| formula | symmetry | system | method | remark | result | lab value |
|---|---|---|---|---|---|---|
| Sn2Ge3Si | #8 | - | PET-MAD-S 1.6 (machine-learned potential) | - | shear modulus (Hill average) 32.45 GPa; Young's modulus (Hill average) 81.77 GPa; Poisson's ratio (Hill average) 0.260; longitudinal speed of sound in a polycrystal 4.419 km/s; transverse speed of sound in a polycrystal 2.517 km/s; elastic Debye temperature 280.7 K | - |
| Mg15Si | #187 | - | TM | - | density of states within about 0.4 eV of the Fermi level 0.402 states/eV per atom | - |
| SrCuGe(110) surface | #109 | 4.6-Å-thick slab | r2SCAN+D3(BJ) | - | density of states within about 0.2 eV of the Fermi level 0.402 states/eV per atom | - |
| Cs2AgVS4 | Fddd | Sn substituting for V, 25% Sn | DFT (PBEsol) | doubtful | net spin moment of the cell 0.992 μB | - |
| BaZnIn4 | #11 | rubidium-for-barium substitution (RbBa), 1 out of 4 | DFT (PBEsol) | - | density of states within about 0.4 eV of the Fermi level 0.394 states/eV per atom | - |
| BaHgSnS4 | #40 | neutral tin antisite on the mercury site (SnHg), calculated in a cell of 28 atoms | HSE06 hybrid DFT | - | calculated widest gap near the Fermi level 1.939 eV; calculated gap between filled and empty levels 1.939 eV | undoped BaHgSnS4 (Ama2): band gap 2.77 eV (powder) |
| Mg2Au4AgAl | #166 | - | EAM (force field) | - | lowest optical phonon at the zone centre (negative if imaginary) 38.33 cm⁻¹ | - |
| LiTl2TiCl6 | R-3 | neutral Tl vacancy, 40-atom cell, from the pure elements | DFT (PBEsol) | - | formation energy 0.45 eV | - |
| ZnAl | P4/mmm | - | rev-vdW-DF2 | doubtful: it includes the strain energy of another functional's geometry | formation energy 0.04 eV/atom | - |
| Sc5Co2In4(100) surface | #55 | 3.7-Å-thick slab | r2SCAN+rVV10 | - | surface energy 1.45 J/m2 | - |
| GeI2 (germanium diiodide) | #166 | - | HSE06 hybrid DFT | - | calculated widest gap near the Fermi level 2.588 eV; calculated gap between filled and empty levels 2.588 eV | GeI2 (P-3m1): band gap 2.59 eV (optical measurement) |
| CaLu2O4 | Fd-3m | neutral Lu vacancy, 28-atom cell | HLE17 | - | net spin moment of the cell 3 μB; largest spin moment on one atom 0.446 μB | - |